Computed values

According to LAK, 1T-PdTe2 has a DOS near EF (about ±0.2 eV) of 0.455 states/eV per atom.
According to PBE+U, Ni4 O7 Si1 (#173) has a net magnetization of 0.00 μB per atom.
At the DFT (PBE) level, Ba2CuCrF8 (Fmmm) (-0.75% biaxial strain in the (100) plane) (remark: doubtful) shows a DOS near EF (about ±0.4 eV) of 0.389 states/eV per atom and a spin polarization around the Fermi energy of 43.38 %.
At the PBE+SOC level, the Ni-In compound Ni2In3 (#164) (8 GPa) shows a DOS near EF (about ±0.2 eV) of 0.309 states/eV per atom.
At the DFT (r2SCAN) level, the Ir-Cu-Al compound IrCu2Al3 (#65) (+1.2% biaxial strain parallel to (001)) shows a lattice constant a of 4.249 Å, a unit-cell parameter b of 12.71 Å, a lattice constant c of 2.938 Å, a density of 8.381 g/cm3, a mean nearest-neighbor separation of 2.564 Å and a shortest Al–neighbor distance in the first coordination shell of 2.558 Å.
At the GFN1-xTB (tight binding) level, In2Ga3AlN6 (Cm) (+3% biaxial strain in the (001) plane) shows a ΔE vs. the undeformed cell of 11.08 meV atom⁻¹ and an average in-plane stress (tensile positive) of 4.048 GPa.
According to DFT (PBEsol), ordered CuIn0.5Al0.5O2 (#10) (remark: doubtful) has a direction-averaged optical dielectric constant of 5.496 and an orientationally averaged refractive index in the long-wavelength limit of 2.344.
At the DFT (PBE) level, the molybdenum chromium silicide MoCr2Si6 (#21) (+1% biaxial strain parallel to (001)) shows a volume per atom of 12.7 Å³/atom.
According to DFT (r2SCAN), the strontium zirconium ruthenium oxide Sr2ZrRuO6 (#87) (-1.5% biaxial strain parallel to (001)) has a spin polarization around the Fermi energy of -100 %, a maximum site-projected spin moment of 1.457 μ_B, a ΔE vs. the undeformed cell of 6.286 meV atom⁻¹ and an average in-plane stress (tensile positive) of -4.937 GPa.
At the DFT (PBEsol) level, the Ta-Ni-Cu-Ga compound TaNi3Cu3Ga (#47) (8 GPa) shows a DOS near EF (about ±0.2 eV) of 0.929 states/eV per atom.
According to RPBE, the tantalum tungsten molybdenum phosphide TaWMoP3 (#187) (0% unlike-species pairs, P-6m2 ordering) (remark: doubtful: it includes the strain energy of another functional's geometry) has a heat of formation of -0.61 eV/atom.
At the DFT (PBEsol) level, the strontium tin titanium oxide Sr2SnTiO6 (#87) shows a volume per atom of 12.5 Å³/atom.
At the rVV10 level, the lead titanium tin oxide Pb2TiSnO6 (#99) (uniaxially strained by -2% along [110]) shows a volume per atom of 14.5 Å³/atom.
At the DFT (PBE) level, ordered Sn0.5Si0.5O2 (#65) shows a theoretical electronic band gap of 1.79 eV.
According to rev-vdW-DF2, 2H graphite (C) has a volume per atom of 8.7 Å³/atom. In the lab, it shows a volume of 8.82 Å³/atom (diffraction).
At the DFT (PBEsol) level, ordered GaAs0.5Sb0.5 (#156) shows a density of 5.447 g/cm3, a mean nearest-neighbor separation of 2.508 Å, a lattice constant a of 4.155 Å, a lattice constant c of 6.853 Å and a Ga-site bond length averaged over the 4 nearest neighbours of 2.555 Å.